Calculated properties

Compound & Space group & System & Functional & Remark & Result & observed \\
\hline
Si3CGe2 & Imm2 & +1.5% biaxial strain in the (001) plane & DFT-PBEsol & - & electronic density of states near the Fermi level (within about 0.2 eV) 0.077 states/eV per atom; strain-induced change in total energy 3.935 meV atom⁻¹; average in-plane stress (tensile positive) 2.591 GPa & - \\
Ba$_2$O$_3$ & I4$_1$md & - & MACE-MPA-0 (machine-learned potential) & - & lowest optical-branch frequency at the BZ center (negative for an imaginary mode) 25.98 1/cm & - \\
alpha-quartz silica & - & +1% biaxial strain in the (0001) plane & DFT-PBE & - & theoretical band gap 5.63 eV & unstrained SiO2 (quartz, P3121): band gap 9.0 eV (approximate) \\
GePH6F & - & sheet & DFT-PBEsol & doubtful & ⟨d$_{NN}$⟩ (Ge site, 3-fold coordination) 1.549 Å & - \\
HfZrN$_2$ & R$\bar{3}$m & -1.5% biaxial strain in the (0001) plane & DFT-PBEsol & - & electronic density of states near the Fermi level (within about 0.2 eV) 0.297 states/eV per atom; ⟨v$_F$⟩ 8.467 10⁵ m/s; strain-induced change in total energy 8.123 meV atom⁻¹; average in-plane stress (tensile positive) -7.532 GPa & - \\
Ba$_3$Zr$_2$SnO$_9$ & P4/mmm & - & MACE-MPA-0+D3(BJ) (machine-learned potential) & - & Voigt–Reuss–Hill shear modulus 86.79 GPa; modulus of elasticity (Hill average) 217.9 GPa; ν$_H$ 0.255; aggregate compressional wave velocity V$_P$ 6.448 km s⁻¹; isotropic aggregate V$_S$ 3.695 km s⁻¹; elastic Debye temperature θ$_D$ 496.4 K & - \\
Sn$_5$SeTe$_4$ & I4/mmm & - & DFT-PBEsol & without LO-TO splitting & highest optical phonon frequency at Γ 127 1/cm & - \\
Ru$_2$RhNi & P3m1 & - & DFT-PBE & without LO-TO splitting & highest optical phonon frequency at Γ 266 1/cm & - \\
CoNi$_2$Ge$_6$ & I4/mmm & - & r2SCAN+rVV10 & - & electronic density of states near the Fermi level (within about 0.2 eV) 0.293 states/eV per atom & - \\
MoSiC2 & R3m & - & MACE-MPA-0 (machine-learned potential) & - & Voigt–Reuss–Hill shear modulus 83.41 GPa; modulus of elasticity (Hill average) 214.1 GPa; c$_{11}$ 290.9 GPa; c$_{12}$ 76.90 GPa; c$_{13}$ 113.2 GPa; c$_{33}$ 296.9 GPa & - \\
Ni$_3$Ag$_3$Sn$_2$ & Pm & - & PET-OMat-S (machine-learned potential) & - & lowest optical-branch frequency at the BZ center (negative for an imaginary mode) 51.01 1/cm & - \\
Mg$_2$HgCo$_3$O$_6$ & P3m1 & - & DFT-PBE & - & magnetic moment per atom 0.52 μB per atom & - \\
zinc silicon nitride & R3m & - & DFT-PBEsol & - & electron band mass 0.22 m_0 & - \\
Ge$_2$Au$_2$Te$_5$ & P$\bar{3}$m1 & P-3m1 order with 0% unlike pairs & DFT-PBEsol & - & theoretical band gap 0.00 eV & - \\
zinc-blende gallium antimonide & - & - & DFT-PBE & - & Voigt–Reuss–Hill shear modulus 29.26 GPa; modulus of elasticity (Hill average) 72.45 GPa; c$_{11}$ 73.83 GPa; c$_{12}$ 32.17 GPa; c$_{44}$ 36.75 GPa; ν$_H$ 0.238 & shear modulus 34.2 GPa (isotropic average of measured elastic constants), Young's modulus 76 GPa (sphalerite), C11 88.4 GPa (cubic, single crystal), C12 40.3 GPa (at 298 K, from ultrasonic wave velocities), C44 43.22 GPa (single crystal, 300 K), Poisson's ratio 0.248 (isotropic average of measured elastic constants) \\
InGa3N4 & P63mc & +3.38% shear strain between [1-100] and [0001] & DFT-r2SCAN & - & strain-induced change in total energy 3.628 meV atom⁻¹; shear component of the stress tensor 2.787 GPa & - \\
titanium & Fm$\bar{3}$m & - & GFN1-xTB (tight binding) & - & Voigt–Reuss–Hill shear modulus 60.70 GPa; modulus of elasticity (Hill average) 160.7 GPa; c$_{11}$ 220.3 GPa; c$_{12}$ 117.5 GPa; c$_{44}$ 67.86 GPa & Ti (hcp): Young's modulus 116 GPa (average); Ti (α hcp, P63/mmc): shear modulus 43 GPa \\
CoPtSi$_4$ & P4/mmm & - & MACE-MPA-0 (machine-learned potential) & - & B$_0$ 154 GPa & - \\
BaSrZr$_2$O$_6$ & P4/mmm & - & DFT-PBE & - & theoretical lowest direct band-gap energy E$_{dir}$ 3.494 eV & - \\
wurtzite MgO & P63mc & +0.8% uniaxial strain along [0001] & DFT-r2SCAN & without LO-TO splitting & highest optical phonon frequency at Γ 540 1/cm & unstrained MgO (rocksalt, Fm-3m): highest zone-centre phonon 396.5 cm⁻¹ (single crystal, 295 K, infrared reflectance) \\
GeAsSe & - & 2D sheet, -1% uniaxial strain in its plane, at right angles to a shortest lattice vector & DFT-PBE & - & theoretical band gap 1.79 eV & - \\
Li2CoRhO4 & C2/m & -1% biaxial strain in the (100) plane & DFT-PBE & - & atomic volume 8.8 Å³/atom & - \\
NaLaSn$_2$O$_6$ & I$\bar{4}$2m & - & DFT-PBEsol & - & electron band mass 0.31 m_0 & - \\
AlB$_2$N$_3$ & R32 & - & DFT-PBEsol & - & theoretical lowest direct band-gap energy E$_{dir}$ 0.835 eV & - \\
wurtzite CdS & P63mc & +1% biaxial strain in the (10-10) plane & vdW-DF-cx & - & theoretical lowest direct band-gap energy E$_{dir}$ 1.164 eV & unstrained CdS (wurtzite, P63mc): band gap 2.5 eV \\
CsRbSnCl6 & F-43m & - & DFT-PBE & - & theoretical density 3.085 g/cc; average nearest-neighbor distance 2.759 Å; unit-cell parameter a 10.58 Å; average distance from the Cl site to the atoms in its nearest-neighbour shell 2.477 Å & - \\
sodium bismuth fluoride & R$\bar{3}$m & - & RPBE & - & atomic volume 16.6 Å³/atom & - \\
Al2AsP & P3m1 & - & DFT-PBEsol & - & lowest optical-branch frequency at the BZ center (negative for an imaginary mode) 82.48 1/cm & - \\
GaBN$_2$ & R3m & at 5 GPa & MS2 & - & theoretical lowest direct band-gap energy E$_{dir}$ 3.204 eV & - \\
GeSc2Se2Te2 & R3m & - & DFT (LDA) & - & electronic density of states near the Fermi level (within about 0.2 eV) 0.793 states/eV per atom & - \\
tungsten disulfide & - & 2D sheet, +1.2% biaxial strain in its plane & DFT (LDA) & - & E$_{vac}$ − E$_{CBM}$ 4.16 eV & - \\
Mo2Ni & Fm-3m & at 3 GPa & DFT-PBEsol & - & electronic density of states near the Fermi level (within about 0.2 eV) 1.239 states/eV per atom; ⟨v$_F$⟩ 3.647 10⁵ m/s & - \\